Simulation summary

ordered Ca2Mg0.5Cd0.5Pd2 (space group C2/m) | DFT-r2SCAN | computed VBM–CBM gap: 0.0 eV
Li2BaSiO4 (space group I-42m) | DFT-r2SCAN | static k value: 11
CuAlSe2 (space group P42/m), +1.5% isotropic strain within the (001) plane | MACE-MPA-0 (machine-learned potential) | strain energy: 0.666 meV atom⁻¹ | average in-plane stress (σxx + σyy)/2 (tensile > 0): 0.238 GPa
CdHgC4N4Se3S (space group P1) | DFT-r2SCAN (remark: without LO-TO splitting) | ω_max(Γ): 2199 1/cm
LiLu2NbO6 (space group R3), fixed LiSc2NbO6 cell | DFT-PBEsol | lowest optical-branch frequency at the BZ center (negative for an imaginary mode): 117.8 1/cm | average high-frequency dielectric constant: 4.629 | orientationally averaged refractive index in the long-wavelength limit: 2.151 | signed birefringence (nε − nω): -0.045
YMoGa (space group P4/nmm) | DFT-r2SCAN (remark: without LO-TO splitting) | ω_max(Γ): 245 1/cm
Zr3Au2Ga (space group P4/mmm) | PET-OMat-S (machine-learned potential) | lowest optical-branch frequency at the BZ center (negative for an imaginary mode): 58.40 1/cm
Zn4SSe2Te (space group I-42m) | Stillinger-Weber (force field) (remark: without LO-TO splitting) | ω_max(Γ): 419 1/cm
ordered In0.25Al0.75P0.75Sb0.25 (space group P3m1), fixed InAl3P3As cell | r²SCAN50 | computed VBM–CBM gap: 2.9 eV
InGa2BN4 (space group Pm) | WC (remark: doubtful: it includes the strain energy of another functional's geometry) | ΔHf: -0.4 eV per atom
Ga2Al4P3As3 (space group P3m1) | DFT-r2SCAN | lowest optical-branch frequency at the BZ center (negative for an imaginary mode): 48.33 1/cm | mean phonon thermal conductivity κph at a temperature of 300 K: 43.12 W/(m K) | κL (⊥ c, 300 K): 50.40 W/(m K) | mean κ_lat of the monoisotopic crystal at T = 300 K: 43.79 W/(m K)
Hf2TiGeC4 (space group P3m1) | WC | atomic volume: 14 Å³/atom
Cu3Ag (space group I4/mmm) | MACE-MPA-0 (machine-learned potential) | atomic volume: 14 Å³/atom
SrMgAgBi (space group F-43m) | DFT-PBEsol | longitudinal wave velocity of the polycrystalline aggregate: 2.767 km s⁻¹ | aggregate shear-wave velocity VS: 1.056 km s⁻¹ | ΘD (elastic): 119.8 K
In7PAs6 (space group R3m), +2% [11-20] uniaxial strain, lateral dimensions fixed | DFT-r2SCAN (remark: without LO-TO splitting) | ω_max(Γ): 310 1/cm
SnPb5Te6 (space group P-31m) | DFT (LDA) | ΘD (elastic): 171.9 K
K2CdSiS4 (space group C2) | PET-OMAD-S+D3(BJ) (machine-learned potential) | ΔHf: -1.1 eV per atom
Ir2SbAsSe2 (space group P21), -1.5% uniaxial strain along [001] | r²SCAN0 | computed smallest direct gap: 2.941 eV
CsNaLiTaS4 (space group I-4) | Hartree-Fock | bulk modulus: 20 GPa
chalcopyrite MgGeSb2 | DFT-r2SCAN | ΔHf: -0.1 eV per atom
ordered LaW2Si0.5Ge1.5C (space group I4mm), +1.6% [110] uniaxial strain, lateral dimensions fixed | DFT-PBEsol | density of states within about 0.4 eV of the Fermi energy: 0.458 states/eV per atom | strain energy: 5.304 meV atom⁻¹ | stress along the uniaxial loading direction (positive for tension): 6.363 GPa
GeF4 (space group I-43m), pressure: 6 GPa | HSE06+D3 | computed VBM–CBM gap: 7.7 eV
CuAu-ordered CuInSe2, -1.5% isotropic strain within the (001) plane | PET-OMAD-S+D3(BJ) (machine-learned potential) | strain energy: 1.819 meV atom⁻¹ | average in-plane stress (σxx + σyy)/2 (tensile > 0): -0.826 GPa
CoSi2 (space group I4/mcm), pressure: 4.5 GPa | optB88-vdW | computed VBM–CBM gap: 0.0 eV
Sr2Zn2O2SeTe (space group P3m1), fixed Ba2Zn2O2SeTe cell | DFT-r2SCAN | computed VBM–CBM gap: 1.3 eV
SrCaO2 (space group R-3m) | rigid-ion Morse (force field) | Voigt–Reuss–Hill shear modulus: 52.00 GPa | E_VRH: 132.0 GPa | single-crystal elastic constant C11: 158.9 GPa | single-crystal elastic constant C12: 54.12 GPa | single-crystal elastic constant C13: 70.97 GPa | single-crystal elastic constant C33: 147.1 GPa
SrAg2SiS4 (space group I222) | r²SCAN+D3(BJ) (remark: doubtful: it includes the strain energy of another functional's geometry) | ΔHf: -1.1 eV per atom
PdCu3 (space group I4/mmm) | MEAM (force field) | atomic volume: 12 Å³/atom [experimental value: PdCu3 (P4/mmm): volume = 12.50 Å³/atom (diffraction)]
Rb2SnH6 (space group Fm-3m), fixed K2SnH6 cell | DFT-r2SCAN | ⟨dNN⟩: 2.094 Å | average of the 12 shortest interatomic distances from the Rb site: 2.911 Å
ScZr3 (space group P4/mmm) | DFT-PBEsol | ΔHf: 0.0 eV per atom
MoPd2 (space group I4/mmm) | SCAN (remark: doubtful: it includes the strain energy of another functional's geometry) | ΔHf: 0.1 eV per atom
Sr2Se3 (space group I41md), fixed Ba2Se3 cell | DFT-HSE06 | computed VBM–CBM gap: 1.5 eV